Simulation summary

MgHg₄STe₄ [Imm2, no. 44] by SOGGA11 (remark: without LO-TO splitting) → highest-frequency Γ mode without LO–TO splitting 257 1/cm
Na₂BaSiS₄ [I4̄2m, no. 121] by PET-OMAD-S+D3(BJ) (machine-learned potential) (remark: without LO-TO splitting) → highest-frequency Γ mode without LO–TO splitting 505 1/cm
lanthanum rhodium copper carbide La₂RhCuC [P4/mmm, no. 123] by HSE06 (remark: without LO-TO splitting) → highest-frequency Γ mode without LO–TO splitting 701 1/cm
gallium aluminum nitride Ga₂AlN₃ [Cmc2₁, no. 36] by r2SCAN (remark: without LO-TO splitting) → highest-frequency Γ mode without LO–TO splitting 718 1/cm
Cd2Hg3Te5 [I-4m2] by SevenNet-l3i5 (machine-learned potential) (remark: without LO-TO splitting) → highest-frequency Γ mode without LO–TO splitting 136 1/cm
intermetallic Hf₂TaIr [P4/mmm, no. 123] by r2SCAN (remark: without LO-TO splitting) → highest-frequency Γ mode without LO–TO splitting 173 1/cm
MgSc2In [P4/mmm] by r2SCAN (remark: without LO-TO splitting) → highest-frequency Γ mode without LO–TO splitting 270 1/cm
KAgC2 [P4/mmm], -2.25% biaxial strain in the (110) plane, other dimensions held by PBEsol (remark: without LO-TO splitting) → highest-frequency Γ mode without LO–TO splitting 2051 1/cm; vs observed: unstrained KAgC2 (P4/mmm): highest zone-centre phonon 1963 cm⁻¹ (Raman)
hcp Ru [P6₃/mmc, no. 194] by PBEsol (remark: without LO-TO splitting) → highest-frequency Γ mode without LO–TO splitting 264 1/cm
intermetallic NiAgSn [I4/mmm, no. 139] by PBEsol (remark: without LO-TO splitting) → highest-frequency Γ mode without LO–TO splitting 210 1/cm
SrAlInSnO₆ [R3, no. 146], +1% biaxial strain in the (11-20) plane by PBEsol (remark: without LO-TO splitting) → highest-frequency Γ mode without LO–TO splitting 573 1/cm
CsRbK₂Cd₄As₄ [C2/m, no. 12] by BEEF-vdW (remark: without LO-TO splitting) → highest-frequency Γ mode without LO–TO splitting 179 1/cm
potassium zirconium fluoride KZrF₅ [Immm, no. 71], -1% biaxial strain in the (001) plane by r2SCAN (remark: without LO-TO splitting) → highest-frequency Γ mode without LO–TO splitting 599 1/cm
intermetallic LuAl [Pm3̄m, no. 221], +0.8% uniaxial strain along [001] by optB86b-vdW (remark: without LO-TO splitting) → highest-frequency Γ mode without LO–TO splitting 235 1/cm
β-Al2TiO5 [Cmcm], +2% uniaxial strain along [001], other dimensions held by r2SCAN (remark: without LO-TO splitting) → highest-frequency Γ mode without LO–TO splitting 880 1/cm
NiAs-type BaO, -1% biaxial strain in the (11-20) plane by r2SCAN (remark: without LO-TO splitting) → highest-frequency Γ mode without LO–TO splitting 438 1/cm; vs observed: unstrained BaO (Fm-3m): highest zone-centre phonon 146 cm⁻¹ (infrared TO mode)